Si2N2O (Cmc21), B on Si's site next to B on Si's site | HSE06 hybrid DFT (remark: the host may rearrange around B_Si–B_Si(+1)) | net spin moment at charge +1 1 μB
orthorhombic bismuth selenide, N_Se defect, Wyckoff 4c, x = 0.22, y = 0.25, z = 0.3 | r²SCAN+rVV10 with HSE06 band edges | transition level ε(+3/+2) measured from the VBM 0.13 eV | transition level ε(+3/+2) measured down from the CBM 1.40 eV
TaS3 (tantalum trisulfide) (C2/m) | r²SCAN+rVV10 | average volume per atom 19.6 A^3/atom [lab value: volume = 19.46 Å³/atom (293 K, diffraction)]
S2Sc2Se (Immm), (103) facet, outermost layer S, subsurface Sc2Se | r2SCAN meta-GGA | surface energy σ 0.57 J m-2